Simulation summary

- GdLu7O12 (I2_12_12_1): r²SCAN calculated smallest direct gap 4.01 eV
- Cs2ZrI6 (Fm-3m): HSE06 calculated smallest direct gap 2.63 eV, calculated energy gap including spin-orbit interaction 2.41 eV, calculated minimum direct band gap with spin-orbit coupling 2.41 eV
- CsF6IrNi (Imma): HSE06 calculated smallest direct gap 3.79 eV, calculated energy gap including spin-orbit interaction 3.57 eV
- AcN4VZn2 (I-42m): HSE06 calculated smallest direct gap 2.74 eV, calculated energy gap including spin-orbit interaction 2.37 eV, calculated minimum direct band gap with spin-orbit coupling 2.73 eV
- Cs2RaNb2O7 (C2/m): HSE06 calculated smallest direct gap 4.01 eV, calculated energy gap including spin-orbit interaction 3.62 eV, calculated minimum direct band gap with spin-orbit coupling 3.84 eV
- C4H17MnN3O10S (P-1): HSE06 calculated smallest direct gap 3.45 eV
- CuNiPtO4 (Imma): r2SCAN+U calculated smallest direct gap 0.08 eV, calculated energy gap including spin-orbit interaction 0.08 eV
- elpasolite Cs2LiYCl6 (Fm-3m): HSE06 calculated smallest direct gap 6.33 eV, calculated energy gap including spin-orbit interaction 6.29 eV [observed: band gap = 7.5 eV (estimate from optical spectroscopy)]
- GeO4V (I4_1md): GW (G0W0 from r2SCAN) calculated smallest direct gap 1.78 eV, calculated energy gap including spin-orbit interaction 1.65 eV, Z(VBM) 0.69, quasiparticle renormalization factor Z at the CBM 0.69
- BaO3Zr (I4/mcm): GW (G0W0 from r2SCAN) calculated smallest direct gap 5.20 eV, Z(VBM) 0.76, quasiparticle renormalization factor Z at the CBM 0.82, calculated energy gap including spin-orbit interaction 5.17 eV, calculated minimum direct band gap with spin-orbit coupling 5.17 eV [observed: BaO3Zr (cubic perovskite, Pm-3m): smallest direct gap = 4.86 eV (UV-visible transmittance), band gap = 5.3 eV]
- Sn3Se2S2 (C2/m): r2SCAN+rVV10 calculated smallest direct gap 0.46 eV, calculated energy gap including spin-orbit interaction 0.41 eV
- F5K2Mn (C2/c): HSE06 calculated smallest direct gap 4.06 eV